HSEsol gives zinc molybdenum oxide (Zn$_{2}$Mo$_{3}$O$_{8}$) (P6$_{3}$mc) a calculated minimum direct band gap of 2.98 eV. In experiments on it, the smallest direct gap is 1.9 eV (single crystal, photoelectrochemical photocurrent spectrum).
HSEsol gives zinc telluride (ZnTe) (F$\bar{4}$3m) a calculated band gap of 2.22 eV. As measured, it has a band gap of 2.3 eV (bulk).
r2SCAN0 gives Cu2MnAl Heusler alloy (Fm-3m) (remark: in its own antiferromagnetic order) a magnetic moment per atom of 0.00 μ_B/atom. Experimentally, Cu2MnAl (Fm-3m) has a saturation moment per atom of 0.95 μB (moment per Mn).
SCAN predicts that spinel-type K$_{2}$ZnC$_{4}$N$_{4}$ has a cell volume per atom of 21.9 A^3/atom. Measurements on it find a volume of 22.41 Å³/atom (diffraction).
r2SCAN0 predicts that Tl2CeP2S7 (P21/c) has a lattice constant a of 9.575 angstrom, a b-axis lattice constant of 6.758 angstrom, a c-axis lattice parameter of 20.692 angstrom and a lattice angle β of 109.07 deg.
PBE0 gives Pb7Bi4Se13 (C2/m) an E$_{f}$ of -0.52 eV per atom.
DFT-r2SCAN gives xenotime YPO4 (I41/amd) (remark: the highest of several in any direction) a Γ-point LO phonon wavenumber of 1184 cm^-1.
rev-vdW-DF2 gives rhodium oxide (Rh$_{2}$O$_{3}$) (R$\bar{3}$c) an E$_{f}$ of -0.82 eV per atom. In experiments on Rh2O3 (phase not stated), the formation enthalpy is -383 kJ/mol (298 K).
DFT-PBEsol predicts that Ti$_{2}$LiO$_{4}$ spinel has a v$_{L}$ of 7.82 km s⁻¹, a S-wave velocity V$_{S}$ of 4.28 km s⁻¹ and a θ$_{D}$ of 648 K. As measured, it has a Debye temperature of 657 K (normal spinel, ceramic, calorimetric, specific heat).
vdW-DF-cx gives crednerite (MnCuO$_{2}$) an aggregate shear modulus of 40.1 GPa, a tensile modulus (isotropic) of 108 GPa, a ν (polycrystalline) of 0.349, an elastic constant C$_{11}$ of 116 GPa, an elastic constant C$_{12}$ of 56.6 GPa and an elastic constant C$_{13}$ of 88.6 GPa.
DFT (LDA) predicts that Gd4GaSbS9 (Aea2) has a lattice constant a of 13.317 angstrom, a b-axis lattice constant of 13.562 angstrom and a c-axis lattice parameter of 13.846 angstrom. In experiments on it, a = 13.573, b = 13.896, c = 14.098 Å (293 K, diffraction, on the paper's own axes).
r2SCAN, corrected for spin-orbit coupling gives FeB-type ThSi an E$_{f}$ of -0.73 eV per atom. In experiments on ThSi (Pnma), the formation enthalpy is -126 kJ/mol (298 K).
DFT-PBEsol predicts that samarium bismuth tungsten oxide (SmBiW$_{2}$O$_{9}$) (Pnma) has a cell volume per atom of 14.0 A^3/atom. As measured, it has a volume of 14.09 Å³/atom (293 K, diffraction).
r2SCAN+rVV10 gives Eu$_{3}$Sb$_{4}$S$_{9}$ (Pnma) a calculated band gap of 0.00 eV.
HSEsol gives barium gadolinium indium selenide (Ba$_{2}$GdInSe$_{5}$) (Cmc2$_{1}$) (remark: in its own antiferromagnetic order) a magnetic moment per atom of 0.00 μ_B/atom.
B3LYP predicts that zinc-blende AlP has an aggregate shear modulus of 54.0 GPa, a tensile modulus (isotropic) of 133 GPa, a ν (polycrystalline) of 0.235, an elastic constant C$_{11}$ of 134 GPa, an elastic constant C$_{12}$ of 58.8 GPa and an elastic constant C$_{13}$ of 58.8 GPa.
B3LYP gives paraelectric SbSI (Pnma) (remark: it relaxed far from the starting structure) a lattice constant a of 10.131 angstrom, a b-axis lattice constant of 4.216 angstrom and a c-axis lattice parameter of 11.786 angstrom. When it is measured, a = 8.533, b = 4.104, c = 10.142 Å (powder, 300 K, synchrotron XRD, on the paper's own axes).
RPBE gives BaGd2ZnO5 (Pnma) a low-frequency dielectric constant of 31.7. In experiments on BaGd2ZnO5 (Pnma), the static permittivity is 17.2 (ceramic, at 9.8 GHz).
B3LYP predicts that wolframite-type MgMoO4 (P2/c) has an ion-clamped dielectric constant of 4.19.
DFT-r2SCAN predicts that perovskite TiYO$_{3}$ has an elastic constant C$_{33}$ of 296 GPa, an elastic constant C$_{44}$ of 75.1 GPa and an elastic constant C$_{66}$ of 99.9 GPa.
PBE+D3 predicts that ZrPd (Cmcm) has an E$_{f}$ of -0.65 eV per atom. Measurements on ZrPd (Cm) find a formation enthalpy of -122.6 kJ/mol (high-temperature mixing calorimetry at 1400 K).
vdW-DF-cx predicts that rhombohedral CsGeBr$_{3}$ (R3m) has a cell volume per atom of 34.2 A^3/atom.
BLYP gives AlB2-type ScB$_{2}$ an elastic constant C$_{33}$ of 358 GPa, an elastic constant C$_{44}$ of 162 GPa and an elastic constant C$_{66}$ of 207 GPa.
DFT-r2SCAN predicts that skutterudite CoAs3 (Im-3) has an E$_{f}$ of -0.28 eV per atom.